Computed values

We ran HSE06 hybrid DFT on MgCd2Se3 (P3m1) and found that its computed direct band gap is 1.924 eV.

When CF5NS2 (P-1) (at 2 GPa) is calculated with OFR2, the computed direct band gap is 3.241 eV.

When 10H-zinc sulfide (P63mc, No. 186) (biaxial ε_∥ = -0.75%, (11-20) plane) is calculated with DD-r²SCANH, the computed direct band gap is 3.993 eV. In experiments on unstrained ZnS (sphalerite, F-43m), the band gap is 3.7 eV (0 K).

We ran r2SCAN meta-GGA on rhombohedral ordered Cd0.25Zn0.75Te (R3m, No. 160) (+3% [11-20] uniaxial strain) and found that its computed direct band gap is 1.290 eV.

We ran HSE06 hybrid DFT on Ag2HgCl2Br2 (C2) (+1.12% shear strain between [001] and [010]) and found that its computed direct band gap is 2.553 eV.

We ran MS2 on cubic scandium oxyfluoride (F-43m, No. 216) and found that its computed direct band gap is 5.440 eV.

We ran M06-SX on orthorhombic ordered Ga0.4Al0.6N (Imm2, No. 44) and found that its computed direct band gap is 4.846 eV. In the lab, Ga0.4Al0.6N (alloy, wurtzite, P63mc) shows a band gap of 4.72 eV (film, 295 K, optical transmission).

When tetragonal ordered ZnGe0.5Si0.5N2 (I-42m, No. 121) is calculated with MVS, the computed direct band gap is 2.607 eV.

When rhombohedral ZrLa2MgO6 (R3, No. 146) is calculated with DD-RSH-CAM, the computed direct band gap is 7.510 eV.

We ran HSE06+D3(BJ) on ZrSn2S5Se (P3m1) (+1.6% biaxial strain in the (0001) plane) and found that its computed direct band gap is 1.985 eV, its strain energy is 5.757 meV atom⁻¹ and its direction-averaged in-plane stress σ_ip (positive for tension) is 2.538 GPa.

We ran DFT (PBEsol) on BaSrPBr (R3m) and found that its computed direct band gap is 1.496 eV.

When Y2Sc3In2N7 (R3m) is calculated with DD-PBE0, the computed direct band gap is 2.036 eV.

When gamma′-GaSe (R-3m) is calculated with HSE06+D3(BJ), the computed direct band gap is 1.690 eV. As measured, GaSe (hexagonal layered) has a smallest direct gap of 2.2 eV.

We ran DFT (PBEsol) on NaGaO2 (I-42d) and found that its computed direct band gap is 2.765 eV.

We ran MS0 on tetragonal TiHfN2S (I4mm, No. 107) (+1% biaxial strain in (001), no Poisson relaxation) and found that its computed direct band gap is 1.149 eV.

We ran mBJ on monoclinic CdMg5O6 (P2/m, No. 10) (in the unit cell of Mg5ZnO6) and found that its computed direct band gap is 5.268 eV.